Computed values

Q: What does G0W0 with spin-orbit coupling give for Ba₃AlO₄F (space group No. 140)?
A: The calculated Eg is 6.34 eV.

Task: estimate the r²SCAN+rVV10 result for HgAsP (space group Pna21) (temperature: 300).
Answer: lattice thermal conductivity κL in the c direction at room temperature from the phonon BTE with the r2SCAN functional 1.30 W/(m K)

Task: estimate the r2SCAN result for Cu₄Ge (space group No. 87).
Answer: λ⟨ω²⟩ (r2SCAN, with any SOC correction) 83 meV² and electron-phonon-coupling-weighted log-average phonon energy 14.7 meV

Q: What does r²SCAN, from the optical spectrum give for LaTe₃ (lanthanum tritelluride) (space group No. 63)?
A: The Drude plasma frequency is 5.71 eV.

Q: What does r²SCAN+rVV10 give for CuAu-ordered Ga₂AsP?
A: The compression modulus is 82 GPa.

Q: What does optB86b-vdW give for GeP2 (space group P-3m1)?
A: The average volume per atom is 16.4 A^3/atom.

Q: What does r²SCAN+rVV10 give for CuBe₂GaTe₄ (space group No. 82) (temperature: 300)?
A: The largest eigenvalue of κ_lat (r2SCAN, phonon BTE, T = 300 K) is 19.64 W/(m K), the Tr(κL)/3 of the isotopically pure material at room temperature (BTE, r2SCAN functional) is 19.95 W/(m K), the 4ph scattering rate Γ_4ph normalised by the total rate for heat-carrying modes at room temperature (BTE with r2SCAN force constants) is 9.4 %, the phonon mean-free-path at a normalised accumulated thermal conductivity of 0.5 at room temperature (Peierls–Boltzmann equation, r²SCAN) is 229.9 nm, the r2SCAN phonon thermal conductivity in the a direction at room temperature from Boltzmann transport theory is 19.64 W/(m K) and the κ_lat,b (300 K, BTE, r2SCAN) is 19.64 W/(m K).

Task: estimate the r2SCAN result for Li₂C₂O₄ (lithium oxalate) (space group No. 14).
Answer: E_form -1.71 eV/atom
Experimentally, it has a formation enthalpy of -1375 kJ/mol (powder, 298.15 K, solution calorimetry).

Q: What does r2SCAN give for the (01-11) surface of K2YO2 (space group P-3m1)?
A: The electron work function is 2.20 eV.

Task: estimate the r²SCAN+rVV10 result for AgRh₃As₂Se₆ (space group No. 1).
Answer: E_form -0.46 eV/atom

Task: estimate the r2SCAN result for CuGaGeSiAs₄ (space group No. 82).
Answer: E_form -0.19 eV/atom

Task: estimate the HSE06 result for CdZnSb₄ (space group No. 76).
Answer: calculated Eg 1.21 eV

Q: What does Boltzmann equation in r²SCAN give for Y₅Ni₄AuSnSb₄ (space group No. 82) (temperature: 300)?
A: The isotropic average of the lattice thermal conductivity at room temperature at the r2SCAN level is 3.08 W/(m K), the lowest directional κL at room temperature (r2SCAN, phonon BTE) is 2.88 W/(m K), the ratio of maximum to minimum directional lattice thermal conductivity at room temperature from the Boltzmann transport equation with the r2SCAN functional is 1.21, the mean relative phonon linewidth at room temperature (r2SCAN) is 1.0 % and the wave-like tunneling fraction of the lattice thermal conductivity at room temperature from the Boltzmann transport equation with r2SCAN is 6.00 %.

Q: What does r2SCAN give for Zn2SiO4-III (space group Pnma)?
A: The net magnetization is 0.00 μ_B/atom.

Q: What does r2SCAN give for RbTeO₃ (space group No. 15)?
A: The E_form is -1.31 eV/atom.

Task: estimate the r2SCAN result for Ag2InIrO4 (space group P-31m) (temperature: 300, grain: 50).
Answer: largest eigenvalue of κ_lat (r2SCAN, phonon BTE, T = 300 K) 19.43 W/(m K), Tr(κL)/3 of the isotopically pure material at room temperature (BTE, r2SCAN functional) 17.98 W/(m K), 4ph scattering rate Γ_4ph normalised by the total rate for heat-carrying modes at room temperature (BTE with r2SCAN force constants) 15.1 %, phonon mean-free-path at a normalised accumulated thermal conductivity of 0.5 at room temperature (Peierls–Boltzmann equation, r²SCAN) 78.5 nm, r2SCAN phonon thermal conductivity in the a direction at room temperature from Boltzmann transport theory 19.43 W/(m K) and κ_lat,b (300 K, BTE, r2SCAN) 19.43 W/(m K)

Task: estimate the r²SCAN+rVV10 result for Cs2CdSnSe4 (space group C2/c).
Answer: crystallographic density Dx 4.76 g/cc, formation energy with respect to competing phases -14 meV/atom and cohesive energy (E_coh) 3.17 eV/atom

Q: What does r²SCAN+rVV10, from the Fermi surface give for LaTe₃S (space group No. 129)?
A: The directionally averaged Drude plasma energy is 6.44 eV.

Task: estimate the HSE06 result for CdAs (space group No. 61).
Answer: calculated minimum direct band gap 0.84 eV

Q: What does r2SCAN give for LiBe2AlS4 (space group I-4)?
A: The average volume per atom is 16.7 A^3/atom.

Task: estimate the Boltzmann equation in r²SCAN, with Hf's mass set to 118.7 result for HfSnO₄ (space group No. 65) (temperature: 300, mass of: Hf, mass: 118.7).
Answer: directionally averaged κL at room temperature from the r2SCAN phonon BTE with one element's mass altered 35.14 W/(m K), phonon thermal conductivity κph in the highest-κ direction at room temperature, from the Boltzmann equation with r2SCAN and a modified mass for one element 47.81 W/(m K), lowest directional κL at room temperature (r2SCAN, phonon BTE, mass of one element altered) 28.78 W/(m K), κ_lat anisotropy ratio (max/min) at room temperature from the r2SCAN phonon BTE with mass substitution on a single element 1.66, isotopically pure average lattice thermal conductivity at room temperature (r2SCAN, BTE, one element's mass changed) 35.91 W/(m K) and average frequency-normalised phonon broadening at room temperature from Boltzmann transport in r2SCAN with a modified mass for one element 1.04 %

Q: What does r2SCAN give for Ta₂Nb₂V₇Ge (space group No. 164)?
A: The r2SCAN electron-phonon resistivity at room temperature in the lowest-resistivity direction is 101.29 μΩ-cm, the ρ_max/ρ_min over crystal directions in r2SCAN is 1.28, the phonon-limited resistivity at 77 K from the Ziman formula (r2SCAN) is 13.60 μΩ-cm, the phonon-limited (1/ρ)(dρ/dT) at room temperature from r2SCAN is 0.379 % per K, the τ_Drude (300 K, r2SCAN) is 6.9 fs and the unscreened plasma frequency ωp from the r²SCAN functional is 2.55 eV.

Q: What does r2SCAN give for HfNb₂Cu (space group No. 12) (nonmagnetic calculation)?
A: The average volume per atom is 17.4 A^3/atom.

Task: estimate the r2SCAN result for W₅Pd₄Se (space group No. 123).
Answer: average volume per atom 15.6 A^3/atom